Calculated properties

crystal & space group & system & functional & remark & result & experiment \\
\hline
BaCu2InSn & I-4m2 & - & PET-MAD-S 1.6 (machine-learned potential) & - & lowest optical-branch frequency at the BZ center (negative for an imaginary mode) 82.94 1/cm & - \\
ScRuNiGa & F-43m, cubic & on the lattice of ScRuNiAl & r²SCAN & - & lowest optical-branch frequency at the BZ center (negative for an imaginary mode) 188.3 1/cm & - \\
Ti3Bi & P6_3/mmc, hexagonal & - & HSE06 & - & cell volume per atom 18 A^3/atom & - \\
PbHg3TeSe3 & Cm, monoclinic & - & GW (G0W0@r²SCAN) & - & theoretical band gap Eg 1.5 eV & - \\
Ca4Bi6O13 & Amm2 & at 10 GPa & r²SCAN+D3(BJ) & - & theoretical min. direct gap 2.198 eV & Ca4Bi6O13 (Amm2) at ambient pressure: band gap = 2.82 eV (powder, diffuse reflectance) \\
Ba2IrNiO6 & Fm-3m, cubic & +3% biaxial strain in the (001) plane, other dimensions held & HSE06 & doubtful: two programs disagree under PBEsol & strain energy Es 20.52 meV atom⁻¹; mean biaxial stress (tension positive) 7.719 GPa & - \\
Ti3Mo2 & R-3m, rhombohedral & -1% biaxial strain in the (0001) plane & r²SCAN & - & lowest optical-branch frequency at the BZ center (negative for an imaginary mode) 148.5 1/cm & - \\
BaSr2MgO & P4/mmm, tetragonal & - & LAK & doubtful: the cell and its end members may not have kept one structure & enthalpy of mixing ΔH_mix from the Pm-3m end members Ba3MgO and Sr3MgO 1.336 meV atom⁻¹ & - \\
NaYSSe & R3m & - & PBEsol & without LO-TO splitting & highest-frequency Γ mode without LO–TO splitting 258 1/cm & - \\
TiNiGe & Pnma, orthorhombic & +0.75% biaxial strain in the (001) plane & PBEsol & without LO-TO splitting & highest-frequency Γ mode without LO–TO splitting 312 1/cm & - \\
Sc2TiZn3 & Cmmm, orthorhombic & - & HSE03 & - & near-Fermi-level density of states (DOS, window half-width ≈ 0.2 eV) 0.495 states/eV per atom; spin polarization near the Fermi level -10.37 %; largest local magnetic moment (spin contribution) 1.156 Bohr magnetons & - \\
CsRbLa2O4 & P-6m2, hexagonal & - & r²SCAN & - & static dielectric constant κ 19 & - \\
ScCuCoGa & F-43m, cubic & on the lattice of ScIrCoGa & SevenNet-0 (machine-learned potential) & - & lowest optical-branch frequency at the BZ center (negative for an imaginary mode) 79.45 1/cm & - \\
Ta3W & Fm-3m & on the lattice of V3W & HSE06 & - & near-Fermi-level density of states (DOS, window half-width ≈ 0.2 eV) 0.627 states/eV per atom; average Fermi velocity 9.695 10⁵ m/s & - \\
GaAlAsBi & R3m, rhombohedral & - & HSE06 & - & near-Fermi-level density of states (DOS, window half-width ≈ 0.2 eV) 0.029 states/eV per atom & - \\
Nb3MoRu2 & Cmmm, orthorhombic & +1.5% biaxial strain in the (001) plane, other dimensions held & HSE06 & - & theoretical band gap Eg 0.0 eV & - \\
Hf4PtCu & P4/mmm & - & PBEsol & - & bulk modulus B0 146 GPa & - \\
CuAl3As2Te2 & P-4m2 & - & r²SCAN+D3(BJ)-ATM & - & lowest optical-branch frequency at the BZ center (negative for an imaginary mode) 53.73 1/cm & - \\
Ti2SSeTe2 & P3m1, trigonal & -3.6% biaxial strain in the (0001) plane & r²SCAN+rVV10 & without LO-TO splitting & highest-frequency Γ mode without LO–TO splitting 378 1/cm & - \\
B1 barium oxide & - & at 1 GPa & LC-ωPBE & - & theoretical min. direct gap 8.474 eV & BaO (NaCl type, Fm-3m) at ambient pressure: smallest direct gap = 3.98 eV (single crystal, 2 K, direct gap at X point) \\
Sr2Al2Si2P3N3 & P1, triclinic & - & PBEsol & - & polycrystalline transverse sound velocity 3.827 km/s; Debye temperature from elastic constants 497.0 K & - \\
ilmenite-type CaPbO3 & R-3 & - & LDA & - & theoretical band gap Eg 1.4 eV & - \\
PbB2SeS3 & C2, monoclinic & - & RPA@r²SCAN & - & enthalpy of formation -0.6 eV per atom & - \\
Cu & Fm-3m & +2% uniaxial strain along [110] & r²SCAN & - & crystal density 9.166 g/cm3; ⟨dNN⟩ 2.523 Å; min. Cu–1NN distance 2.523 Å; longest center-to-vertex distance in the Cu coordination polyhedron 2.580 Å; average strain perpendicular to the loading direction -0.692 % & unstrained Cu (fc cubic, Fm-3m): density = 8.96 g/cm³ (293 K) \\